{"compound": "triclinic C4H5BrN2O", "space_group": "#2", "system": "under an applied pressure of 1 GPa", "method": "r2SCAN+D3(BJ)", "volume per atom [A^3/atom]": 10.1, "experiment": "C4H5BrN2O (P-1) at ambient pressure: volume = 11.53 Å³/atom (293 K, diffraction)"}
{"compound": "Na2AuCoO4", "space_group": "Pm", "system": "at 8 GPa", "method": "DFT (PBEsol)", "lattice parameter a [Å]": 3.122, "cell length b [Å]": 5.604, "c-axis lattice parameter [Å]": 5.645, "ρ [g/cm³]": 6.406, "mean nearest-neighbour (NN) spacing [Å]": 1.945, "shortest Au nearest-neighbour distance [Å]": 1.969}
{"compound": "monoclinic RbTiSe2", "space_group": "#15", "method": "PBEsol+DMFT", "largest persistent d-electron local moment in the paramagnet [μB]": 0.716, "maximum short-time (τ = 0) d-shell moment [μB]": 1.580, "QP mass enhancement": 2.268}
{"compound": "tetragonal WCo4Al3", "space_group": "#139", "method": "DFT (PBEsol)", "E_form [eV per atom]": -0.42}
{"compound": "trigonal MoSn4C5", "space_group": "#156", "method": "DFT (PBEsol)", "calculated electronic band gap [eV]": 0.00}
{"compound": "SiSSe", "space_group": "P21/c", "system": "-2% uniaxial strain along [001]", "method": "r2SCAN+D3(BJ)", "reciprocal of the direction-averaged inverse hole effective mass [m₀]": 1.455, "median optical transition energy [eV]": 6.841, "energy relative to the unstrained structure [meV per atom]": 1.549, "axial stress under uniaxial loading (tensile positive) [GPa]": -0.907}
{"compound": "TiO2", "space_group": "I41/a", "system": "on the lattice of NbO2", "method": "r2SCAN+D3(BJ)", "calculated electronic band gap [eV]": 2.61, "experiment": "unstrained TiO2 (anatase, I41/amd): band gap = 3.2 eV"}
{"compound": "tetragonal MgZn4STe4", "space_group": "#119", "system": "uniaxial [110] strain of +4.5%", "method": "r2SCAN meta-GGA", "volume per atom [A^3/atom]": 27.9}